[HSE06+D3] In4HgAs4Se (space group #160): formation energy per atom = -0.29 eV atom⁻¹
[DFT (r2SCAN)] Cd2SeS (space group #156): formation energy per atom = -0.78 eV atom⁻¹
[r2SCAN+rVV10] intermetallic Sr3MgIn (space group #63): formation energy per atom = -0.26 eV atom⁻¹
[r2SCAN+rVV10] scheelite-type PbWO4 (space group I41/a): formation energy per atom = -2.11 eV atom⁻¹; vs experiment: formation enthalpy = -1121 kJ/mol, or -1.937 eV/atom (298 K, Kubaschewski's thermochemical tables)
[r2SCAN+U+rVV10] CoAl3O6 (cobalt aluminum oxide) (space group #146): formation energy per atom = -2.83 eV atom⁻¹
[PBE0] RaSrDy4O8 (radium strontium dysprosium oxide) (space group #26): formation energy per atom = -3.40 eV atom⁻¹
[DFT (r2SCAN)] ThFe5 (space group P6/mmm): formation energy per atom = 0.02 eV atom⁻¹
[r2SCAN+rVV10] SrTa2O6 (strontium tantalum oxide) (space group #15): formation energy per atom = -3.25 eV atom⁻¹
[r2SCAN+rVV10] Pb2Be2AsP3 (space group #5): formation energy per atom = -0.09 eV atom⁻¹
[DFT (r2SCAN)] rhombohedral AgSbTe2: formation energy per atom = -0.10 eV atom⁻¹; vs experiment: AgSbTe2 (Fm-3m): formation enthalpy = -44.5 kJ/mol, or -0.115 eV/atom (298 K, EMF)
[DFT (r2SCAN)] In4CdP4S (space group #160): formation energy per atom = -0.46 eV atom⁻¹
[r2SCAN+U] TlCrS2O8 (space group #12): formation energy per atom = -1.73 eV atom⁻¹
[DFT (r2SCAN)] Na2CdPb (space group F-43m): formation energy per atom = -0.24 eV atom⁻¹
[DFT (r2SCAN)] Zr2CO (space group #15): formation energy per atom = -1.95 eV atom⁻¹
[r2SCANh] LiSO3Cl (space group #12): formation energy per atom = -1.57 eV atom⁻¹
[r2SCANh] W2O5 (tungsten oxide) (space group #65): formation energy per atom = -2.13 eV atom⁻¹; vs experiment: W2O5 (phase not stated): formation enthalpy = -337.9 kcal/mol, or -2.093 eV/atom (298 K)
[r2SCANh] CaN6 (space group #70): formation energy per atom = -0.17 eV atom⁻¹; vs experiment: formation enthalpy = 3.5 kcal/mol (298 K)
[DFT (r2SCAN)] ZrHfCN (space group #160): formation energy per atom = -1.54 eV atom⁻¹
[DFT (r2SCAN)] CuTlAs (copper thallium arsenide) (space group #129): formation energy per atom = -0.02 eV atom⁻¹
[DFT (r2SCAN)] V8AlC4 (space group C2/m): formation energy per atom = -0.54 eV atom⁻¹
[DFT (r2SCAN)] CsSmCdSe3 (cesium samarium cadmium selenide) (space group #63): formation energy per atom = -1.62 eV atom⁻¹
[DFT (PBEsol)] Ca7Sb3N2 (space group #139): formation energy per atom = -1.11 eV atom⁻¹
[r2SCAN+rVV10] ScSeS (space group #63): formation energy per atom = -1.70 eV atom⁻¹
[r2SCAN+rVV10] Pd3P2S8 (space group #164): formation energy per atom = -0.38 eV atom⁻¹